Computed values

Crystal & Space group & System & lab value & Method & Remark & Result \\
\hline
AlSb & - & r2SCAN+rVV10 optimized structure & smallest direct gap = 2.3 eV (300 K) & QSGW with the vertex & - & computed min. direct gap 2.53 eV \\
MgO & - & r2SCAN-optimized structure & band gap = 7.8 eV (rock-salt, approximate) & HSE06 & - & computed E$_{gap}$ 6.53 eV \\
perovskite NaMgF$_{3}$ & Pnma, no. 62 & r2SCAN-optimized structure & bulk modulus = 81 GPa (orthorhombic perovskite, powder, XRD equation of state) & RPA & on PBEsol's orbitals, and not r²SCAN's & B$_{0}$ 77 GPa \\
orthorhombic perovskite SmFeO$_{3}$ & - & - & a = 5.592, b = 7.706, c = 5.398 Å (diffraction, on the paper's own axes) & r²SCAN+D3 & - & a-axis length 5.609 Å; lattice parameter b 7.671 Å; c-axis lattice parameter 5.356 Å \\
MnGeP$_{2}$ chalcopyrite & - & - & - & vdW-DF3-opt2 & - & site-resolved spin magnetic moment of Mn 3.29 Bohr magnetons \\
calcite CaCO$_{3}$ & R$\bar{3}$c, no. 167 & - & shear modulus = 32 GPa (295 K, Voigt-Reuss-Hill average of measured elastic constants), Young's modulus = 85 GPa (calcite), Poisson's ratio = 0.314 (calcite, 298 K, Hill average from measured single-crystal stiffnesses, ultrasonic pulse), C11 = 137.4 GPa (calcite, single crystal, 298 K), C12 = 53.9 GPa (calcite), C13 = 53.5 GPa (calcite) & vdW-DF2 & - & shear modulus (isotropic average) 33.4 GPa; isotropic modulus of elasticity E 87.7 GPa; ν$_{iso}$ 0.311; elastic stiffness coefficient c$_{11}$ 153 GPa; elastic stiffness coefficient c$_{12}$ 58.5 GPa; elastic stiffness coefficient c$_{13}$ 54.8 GPa \\
Na2ZnGe2Se6 & I4/mcm & on the r2SCAN+rVV10 structure & Na2ZnGe2Se6 (tetragonal): band gap = 2.36 eV & HSE06 & - & computed E$_{gap}$ 2.24 eV \\
L12 ZrRh$_{3}$ & Pm$\bar{3}$m, no. 221 & - & - & RPBE & - & B$_{0}$ 198 GPa \\
triclinic CsCuS$_{6}$ & P$\bar{1}$, no. 2 & - & band gap = 2.2 eV & revPBE+D3 & - & computed min. direct gap 1.00 eV \\
L12 ScPt$_{3}$ & Pm$\bar{3}$m, no. 221 & - & formation enthalpy = -380 kJ/mol & HSE06 & - & formation energy per atom -1.17 eV atom⁻¹ \\
PdH & Fm-3m & - & - & PBE0 & - & elastic stiffness coefficient c$_{44}$ 68.5 GPa; elastic stiffness coefficient c$_{66}$ 68.5 GPa \\
monoclinic ZrS$_{3}$ & P2$_{1}$/m, no. 11 & - & highest zone-centre phonon = 527 cm⁻¹ (298 K, Ag mode, Raman) & HSE06+D3 & without LO-TO splitting & highest optical phonon frequency at Γ 557 cm-1 \\